DFT results

At the r2SCAN level, BaCaPtGa (space group R3m) shows a volume of 33.5 Å3/atom. At the r2SCAN level, GaAl3P3Sb (space group Cm) shows a cell length a of 14.81 angstrom, a b-axis length of 3.981 angstrom, a lattice parameter c of 6.895 angstrom, a density of 3.368 g/cm^3, a mean distance to the closest neighbouring atom of 2.409 angstrom and an angle β between the conventional lattice vectors a and c of 117.6 deg. At the r2SCAN level, In$_2$S$_2$Se (space group Imm2) (remark: without LO-TO splitting) shows a top zone-centre optical mode of 302 cm^-1. According to HSE06, InGaZnO4 (space group R3m) (-2% biaxial strain in the (0001) plane) has a calculated lowest direct bandgap of 2.979 eV. As measured, unstrained InGaZnO4 (R-3m) has a band gap of 3.5 eV (single crystal). According to PET-OMAD-S (machine-learned potential), BaSrMo$_2$O$_8$ (space group Pm) (+1.6% biaxial strain in the (100) plane) has a volume of 16.4 Å3/atom. At the HSE06 level, YScCS (space group R3m) shows a formation enthalpy of -1.49 eV/atom. At the MS-PBEl level, MgVSn (space group P4/nmm) (at 4 GPa) shows a volume of 18.6 Å3/atom. According to rigid-ion Morse (force field), BaSnO$_3$ (space group Cmcm) has a volume of 14.4 Å3/atom. When BaSnO3 (Pm-3m) is measured, the volume is 13.87 Å³/atom (diffraction).